First-principles data

K3NbO2(O2)2 in Imm2; HSE06; calculated smallest direct gap 4.88 eV
ScCrS3 in P6322; HSE06+D3; calculated smallest direct gap 1.99 eV; mass per unit volume 3.48 g/cm³
KSbS2 in C2/c; HSEsol; calculated smallest direct gap 2.18 eV; mass per unit volume 3.27 g/cm³; energy relative to the most stable decomposition products -31 meV atom⁻¹; vs measured: band gap 1.67 eV (polycrystal, 300 K, database entry flagged as not calculated), density 3.26 g/cm³ (monoclinic, X-ray density)
TiBr2F in P42/mmc; HSE06; calculated smallest direct gap 2.74 eV
Rb2Sc2SnSe5 in P21/m; HSE06; calculated smallest direct gap 1.97 eV
cotunnite (plumbous chloride); HSE06; calculated smallest direct gap 4.97 eV; vs measured: band gap 4.86 eV (orthorhombic, 5 K, from n=1 and n=2 excitons, assumed hydrogenic, exciton series)
Mn5AsTe8 in P3m1; HSE06; calculated smallest direct gap 0.95 eV
Cs2AgCuBr6 in I4/mmm; HSEsol; calculated smallest direct gap 0.64 eV; mass per unit volume 4.90 g/cm³; energy relative to the most stable decomposition products 8 meV atom⁻¹